Calculated properties

- SnPt2S6 (P-31m), +2% biaxial strain in the (0001) plane, other dimensions held: rev-vdW-DF2 calculated E_g 0.88 eV
- Hg3Mg3Se2Te4 (P3m1): DFT-PBEsol arithmetic mean of the Voigt and Reuss shear moduli 13.13 GPa, VRH Young's modulus 35.63 GPa, elastic stiffness coefficient c11 64.88 GPa, elastic stiffness coefficient c12 33.94 GPa, elastic stiffness coefficient c13 27.72 GPa, elastic stiffness coefficient c33 64.00 GPa
- AlIn2Sb3 (Imm2): DFT-PBE mean atomic volume 34.5 Å³ per atom
- SnSi5 (P3m1), (0001) biaxial strain, ε = +1.2%: PET-OMAD-S (machine-learned potential) mean atomic volume 22.5 Å³ per atom
- MgCdHgS3 (P3m1): DFT (LDA) bulk modulus K 66 GPa
- rutile SnO2 (P42/mnm), -0.75% uniaxial strain along [001]: DFT-PBE mean strain normal to the load axis 0.275 %
- WMo2 (Fmmm): PET-MAD-S 1.6 (machine-learned potential) ΔE_f 0.00 eV/atom
- Ti2SnCa3O9 (Cmmm), fixed Pb3SnTi2O9 cell: DFT-PBEsol mean distance to the closest neighbouring atom 2.070 Å, ⟨d_NN⟩ (Ca site, 12-fold coordination) 2.814 Å
- HgGe4S5 (I4/mmm), fixed PbGe4S5 cell: vdW-DF-C09 average DOS within approximately ±0.2 eV of the Fermi level 0.116 states/eV per atom
- Ge2Si3C5 (P3m1): GW (G0W0@PBE) calculated minimum direct energy gap 4.116 eV
- Cu2O (Pn-3m), +2% biaxial strain in the (111) plane: PET-MAD-S 1.6 (machine-learned potential) mean atomic volume 12.8 Å³ per atom [expt.: unstrained Cu2O (Pn-3m): volume 12.96 Å³/atom (diffraction)]
- rocksalt HgO: DFT (LDA) calculated E_g 0.00 eV [expt.: HgO (Pnma): band gap 1.9 eV (powder)]
- MnCs4As2Cl12 (R-3m), -0.75% axial strain in the [1-100] direction: DFT-PBEsol mean atomic volume 28.4 Å³ per atom
- VTaSe5 (I4mm): DFT-PBE ΔE_f -0.24 eV/atom
- InCuAgPt (Pmmm): PET-OMat-S (machine-learned potential) bulk modulus K 124 GPa
- CrW2O9 (Cmmm): PET-OMAD-S (machine-learned potential) mean atomic volume 14.2 Å³ per atom